Computed values

Formula & Symmetry & System & Theory & Remark & Result & lab value \\
\hline
cubic KMnCl$_{3}$ & - & -3% biaxial strain parallel to (111) & PBEsol+SOC & - & magnetization M 0.0 Bohr magnetons per atom & - \\
TiMnO$_{4}$ & P2$_{1}$/c & - & r2SCANh & - & magnetization M 0.0 Bohr magnetons per atom & - \\
Mg$_{2}$SnS$_{2}$Te & P3m1 & - & r²SCAN & - & formation energy -1.0 eV per atom & - \\
Zr6RuGa2 & P-62m & - & SevenNet-l3i5 (machine-learned potential) & - & VRH shear modulus G 21.18 GPa; aggregate Young's modulus Y (VRH) 59.38 GPa; stiffness matrix element C11 155.7 GPa; stiffness matrix element C12 108.0 GPa; stiffness matrix element C13 87.81 GPa; stiffness matrix element C33 94.64 GPa & - \\
Ga2Al3P5 & R3m & +3.6% uniaxial strain along [11-20] & GGA-PBEsol & - & volume per atom 21 Å³ per atom & - \\
YInPt$_{2}$O$_{7}$ & Imma & - & HISS & - & electron effective mass 1.45 m_e & - \\
HfZr2S6 & P-31m & on the lattice of HfTi2S6 & GW (G0W0@r2SCAN) & - & calculated lowest direct band-gap energy E$_{dir}$ 2.135 eV & - \\
VNi2Si & P21/m & - & AM05 & - & DOS within ~0.2 eV of E$_{F}$ 0.698 states/eV per atom & - \\
Sr$_{4}$Zn & I4/mmm & - & GGA-PBEsol & without LO-TO splitting & highest optical phonon frequency at Γ 113 1/cm & - \\
C-type Lu$_{2}$Si$_{2}$O$_{7}$ & - & - & GGA-PBEsol & - & volume per atom 13 Å³ per atom & volume = 12.51 Å³/atom (293 K, diffraction) \\
AuS & P6$_{3}$/mmc & - & r2SCAN+D3(BJ) & - & density 10.27 g/cc; average distance from each atom to its closest neighbor 2.650 Å; cell parameter a 3.847 Å; lattice parameter c 5.781 Å; closest interatomic contact involving gold 2.650 Å & - \\
Sn$_{2}$As$_{2}$Te$_{5}$ & P-3m1 & - & r2SCAN+rVV10 & - & volume per atom 30 Å³ per atom & - \\
TiW8 & I4/mmm & - & MACE-MPA-0 (machine-learned potential) & - & lowest optical-branch frequency at the BZ center (negative for an imaginary mode) 122.7 1/cm & - \\
Nb$_{3}$Fe$_{8}$Zn & P3m1 & - & HSE06 & not the ground state & DOS within ~0.4 eV of E$_{F}$ 0.504 states/eV per atom; degree of spin polarisation around E$_{F}$ 5.06 %; largest atomic spin magnetic moment 3.059 μB & - \\
Sb$_{4}$Te$_{3}$ & R-3m & - & N12 & - & volume per atom 32 Å³ per atom & - \\
ordered In$_{0.2}$Ga$_{0.8}$P$_{0.4}$As$_{0.6}$ & Imm2 & - & LDA & - & electron effective mass 0.04 m_e & - \\